Simulation summary

At the r2SCAN meta-GGA level, K$_{2}$LiAgTeSe (space group P4/nmm) shows a computed smallest direct band-gap energy E$_{g}$,dir of 1.52 eV. At the HSE06 hybrid DFT level, Ag$_{6}$Cd$_{3}$As$_{4}$Se$_{9}$S$_{3}$ (space group R3) shows a computed smallest direct band-gap energy E$_{g}$,dir of 1.61 eV and a computed E$_{g}$^SOC of 1.56 eV. At the r2SCANh level, Li$_{2}$Ge$_{2}$Te$_{3}$ (space group Cm) shows a computed smallest direct band-gap energy E$_{g}$,dir of 1.72 eV and a calculated density of 4.92 g/cm3. At the HSE06 hybrid DFT level, Li2Mg7H8Te4 (space group I-4) shows a computed smallest direct band-gap energy E$_{g}$,dir of 3.40 eV. According to r2SCAN0, Y$_{2}$W$_{3}$O$_{12}$ (space group Pbcn) has a computed smallest direct band-gap energy E$_{g}$,dir of 6.99 eV, a calculated density of 5.34 g/cm3 and an energy relative to the most stable decomposition products of 41 meV atom⁻¹. According to HSE06 hybrid DFT, (O$_{2}$)SbF$_{6}$ (space group C2/m) has a computed smallest direct band-gap energy E$_{g}$,dir of 2.78 eV. According to HSE06 hybrid DFT, CdTc2O8 (space group P-3m1) has a computed smallest direct band-gap energy E$_{g}$,dir of 4.68 eV. According to HSE06 hybrid DFT, orthorhombic-I ZrO2 (space group Pbca) has a computed smallest direct band-gap energy E$_{g}$,dir of 5.17 eV. Experimentally, ZrO2 (monoclinic, P21/c) has a smallest direct gap of 5.3 eV (electron energy loss spectroscopy). At the HSE06 hybrid DFT level, Ge$_{4}$AsTe$_{4}$ (space group Cm) shows a computed smallest direct band-gap energy E$_{g}$,dir of 0.70 eV. According to HSE06 hybrid DFT, tetragonal spinel Zn$_{2}$GeO$_{4}$ has a computed smallest direct band-gap energy E$_{g}$,dir of 3.75 eV and a calculated density of 6.09 g/cm3. Experiment gives Zn2GeO4 (hexagonal, R-3) a density of 4.82 g/cm³. Experiment gives Zn2GeO4 (willemite, R-3) a band gap of 4.6 eV. At the r2SCAN+rVV10 level, Be$_{3}$P$_{2}$ (space group P2$_{1}$3) shows a computed smallest direct band-gap energy E$_{g}$,dir of 2.01 eV. According to HSE06 hybrid DFT, RbBa4Zr4N8F (space group I4/mmm) has a computed smallest direct band-gap energy E$_{g}$,dir of 2.11 eV. According to HSE06 hybrid DFT, K$_{6}$Mg$_{3}$As$_{4}$S$_{16}$ (space group I$\bar{4}$3d) has a computed smallest direct band-gap energy E$_{g}$,dir of 3.14 eV, a calculated density of 2.40 g/cm3 and an energy relative to the most stable decomposition products of 8 meV atom⁻¹. At the HSE06+D3 level, BaTe$_{3}$O$_{8}$ (space group P4$_{2}$/m) shows a computed smallest direct band-gap energy E$_{g}$,dir of 3.88 eV, a calculated density of 6.65 g/cm3 and an energy relative to the most stable decomposition products of -2 meV atom⁻¹. According to HSE06 hybrid DFT, Ba2SiSb2As2 (space group Fdd2) has a computed smallest direct band-gap energy E$_{g}$,dir of 0.76 eV. At the HSE06 hybrid DFT level, RbAuAl2Te4 (space group P2/m) shows a computed smallest direct band-gap energy E$_{g}$,dir of 2.63 eV. At the r2SCANh level, Ca2RhVO6 (space group P21/c) shows a computed smallest direct band-gap energy E$_{g}$,dir of 1.44 eV, a calculated density of 5.08 g/cm3 and an energy relative to the most stable decomposition products of 77 meV atom⁻¹. At the HSE06 hybrid DFT level, ZnHfO$_{3}$ (space group R$\bar{3}$c) shows a computed smallest direct band-gap energy E$_{g}$,dir of 5.31 eV. At the HSE06 hybrid DFT level, LiScPb (space group F-43m) shows a computed smallest direct band-gap energy E$_{g}$,dir of 1.42 eV, a computed E$_{g}$^SOC of 0.85 eV, a calculated density of 5.60 g/cm3 and an energy relative to the most stable decomposition products of 178 meV atom⁻¹. At the HSE06 hybrid DFT level, Cs$_{3}$TlSiTe$_{4}$ (space group P$\bar{4}$3n) shows a computed smallest direct band-gap energy E$_{g}$,dir of 2.16 eV. According to HSE06 hybrid DFT, Bi$_{2}$OSe$_{2}$ (space group C2/m) has a computed smallest direct band-gap energy E$_{g}$,dir of 1.49 eV. According to r2SCAN+rVV10, Sb$_{2}$TeS$_{2}$ (space group R$\bar{3}$m) has a computed smallest direct band-gap energy E$_{g}$,dir of 0.97 eV. At the HSE06 hybrid DFT level, K$_{3}$Sn(B$_{12}$Br$_{12}$)Br$_{3}$ (space group R3) shows a computed smallest direct band-gap energy E$_{g}$,dir of 3.45 eV and a computed E$_{g}$^SOC of 3.31 eV. According to HSE06 hybrid DFT, Be$_{3}$SeS$_{2}$ (space group Imm2) has a computed smallest direct band-gap energy E$_{g}$,dir of 3.76 eV, a computed E$_{g}$^SOC of 3.59 eV, a calculated density of 3.11 g/cm3 and an energy relative to the most stable decomposition products of 11 meV atom⁻¹.